DFT results

| crystal | space group | method | result | lab value |
|---|---|---|---|---|
| cobalt rhodite (CoRh₂O₄) | #227 | DFT-r2SCAN | magnetization M 0.00 μB per atom | - |
| Ag1 Au1 S1 | #62 | r2SCAN+rVV10 | G 12 GPa; E-modulus 35 GPa | - |
| cubic double perovskite NaBa₂OsO₆ | - | DFT-r2SCAN | maximum on-site magnetic moment 0.44 Bohr magnetons; magnetic polarization J 0.08 T; spin polarization ratio at the Fermi energy (absolute value) 97 %; energy gain of the FM state over the most stable alternative spin configuration 11.8 meV per magnetic atom | saturation moment per atom = 0.02 μB (double perovskite) |
| KPdAlCl6 | P-1 | r2SCAN+rVV10 | E_f -1.57 eV per atom | - |
| Cs1 Hg1 Sb1 Sr1 | #216 | r2SCAN+rVV10 | magnetization M 0.00 μB per atom | - |
| Nb1 Os1 Ta1 W1 | #62 | DFT-PBE | E_f -0.23 eV per atom | - |
| rubidium ferrite (RbFeO₂) | #122 | DFT-r2SCAN | maximal altermagnetic spin-splitting energy 0.09 eV; energy of the lowest non-altermagnetic order relative to the lowest altermagnetic order 99.0 meV per magnetic atom | - |
| KMo2O6 | Pmmn | DFT-r2SCAN | average volume per atom 13.3 Å³/atom | - |
| TlBrF2 | C2/m | optB86b-vdW | calculated density 6.17 g/cm³; E_hull (compound itself excluded from the hull) 52 meV atom⁻¹ | - |
| Na₂Co(SeO₄)₂·2H₂O | #2 | r2SCAN+U | spin polarisation of the current along its most favourable direction 0.0 %; maximal altermagnetic spin-splitting energy 0.00 eV; mean altermagnetic band splitting 0.000 eV | - |
| Rb2WBr6 | I4/mmm | DFT-r2SCAN | calculated density 4.63 g/cm³; E_coh per atom 3.21 eV per atom | - |
| Cu2 O4 Pb1 | #88 | r2SCANh | average volume per atom 10.8 Å³/atom | - |
| B4 Co9 Ni2 U3 | #191 | DFT-r2SCAN | magnetization M 0.03 μB per atom | - |
| lutetium iodide (LuI₃) | #148 | DFT-r2SCAN | electronic dielectric permittivity ε_el (r2SCAN meta-GGA) 4.06 | - |
| Li2 S3 Sn1 | #12 | DFT-PBE | average volume per atom 18.6 Å³/atom | Li2 S3 Sn1 (C2/c): volume = 18.06 Å³/atom (296 K, diffraction) |
| As1 Pd1 Zn1 | #189 | DFT-r2SCAN | E_f -0.10 eV per atom | - |